[r²SCAN+D4] Ca3Sb2S4Te2 (R-3m), P substituting for S (PS) (next to 3 Ca and 3 Sb), site fraction 1/16: total magnetic moment per cell = 1 Bohr magnetons, max. atomic spin moment m_s = 0.207 Bohr magnetons
[r2SCAN] SrRuO3 (I4/mcm), Hf substituting for Ru, 1 in 8 (remark: doubtful): substitution energy E_sub = -8.04 eV
[PBEsol] Sr3Au4Al2 (C2/m), (010) slab, 4.6 Å thin film: electron work function = 3.16 eV
[HSE06] Pb2SnSTe2 (P3m1), Sb substituting for Pb (SbPb) (next to 6 Te), site fraction 1/8: calculated largest E_g near the Fermi energy = 0.810 eV, calculated E_LUMO − E_HOMO = 0.000 eV
[HSEsol] MgSc6In (P4/mmm): average DOS within approximately ±0.4 eV of the Fermi level = 1.102 states/eV per atom
[r2SCAN] ordered Hf0.5Ti0.5Mn2 (F-43m) (remark: doubtful): average DOS within approximately ±0.4 eV of the Fermi level = 0.803 states/eV per atom, spin polarization near the Fermi level = 45.71 %, max. atomic spin moment m_s = 1.732 Bohr magnetons
[r2SCAN] Sc2ZrGa9 (P4/mmm), neutral Ga vacancy (VGa) (site 4 of 4), calculated in a cell of 24 atoms: average outward breathing displacement of the defect's nearest neighbours = -0.039 angstrom, maximum change in position of a host atom = 0.191 angstrom
[PBEsol] Ag2HgGeSSe3 (Cm): cell volume per atom = 24.9 A^3/atom
[HSE06] Ga2O3 (Pbcn), (010) surface, 7.5 Å film: CBM depth below vacuum = 4.96 eV; vs observed: Ga2O3 (C2/m): electron affinity 4 eV (approximate)
[rev-vdW-DF2] MgIr2Sn2 (P2/c), Sb substituting for Sn (SbSn) (4-fold site), site fraction 1/12: average DOS within approximately ±0.4 eV of the Fermi level = 0.416 states/eV per atom
[Hartree-Fock] magnesium aluminum oxide (Cmcm), vanadium substituting for Mg, site fraction 1/10: total magnetic moment per cell = 3 Bohr magnetons, max. atomic spin moment m_s = 2.518 Bohr magnetons
[LDA+SOC] URuB4 (Cmmm), (010) surface, 9.3 Å film (remark: doubtful: it includes the strain energy of another functional's geometry): surface energy = 3.30 J/m2
[DD-r²SCANH] LiNbO3-type magnesium metatitanate, Ta substituting for Ti (TaTi), site fraction 1/8: calculated E_LUMO − E_HOMO = 0.000 eV, total magnetic moment per cell = 1 Bohr magnetons, max. atomic spin moment m_s = 0.245 Bohr magnetons
[PBEsol] CsK3V4N8 (P-4m2): conduction-band effective mass = 0.20 mₑ
[WC] BiAs3 (R-3m), (0001) slab, 7.3 Å thin film (remark: doubtful): average DOS within approximately ±0.2 eV of the Fermi level = 0.203 states/eV per atom
[r2SCAN] NiAuSn4 (P21/c): cell volume per atom = 23.2 A^3/atom
[GAM] double perovskite Ba2YSbO6 (Fm-3m), Lu substituting for Y (LuY), site fraction 1/4 (remark: doubtful: it includes the strain energy of another functional's geometry): substitution energy E_sub = 0.16 eV
[r2SCAN] cubic rubidium hexaiodopalladate: unit-cell parameter a = 11.34 angstrom; vs observed: a = 11.185 Å (experimental value quoted from Schüpp et al.)
[r2SCAN] ScRhCu2 (P4/mmm), Mn substituting for Rh, 1 in 8: unit-cell parameter a = 3.732 angstrom, c-axis length = 4.019 angstrom, ⟨d⟩ from the doped site to its 12 NNs = 2.711 angstrom, change in average atomic volume = 0.421 %
[r²SCAN+rVV10] Ti3Pt2NiSi3 (Imm2): orientationally averaged effective hole mass (harmonic average) = 1.174 mₑ
[r2SCAN] beta-Y2Si2O7 (C2/m), Mn substituting for Y, 1 in 6: total magnetic moment per cell = 4 Bohr magnetons, max. atomic spin moment m_s = 3.543 Bohr magnetons
[r²SCAN+SOC] ordered YGa0.2Al0.8 (P4/mmm), (110) slab, 5.0 Å thin film (remark: doubtful: it includes the strain energy of another functional's geometry): surface energy = 1.11 J/m2
[vdW-DF2] AgZnCdGaTe4 (Pm): formation energy = -0.34 eV atom⁻¹
[mBEEF] InGaWO6 (P-421m): calculated E_g = 1.91 eV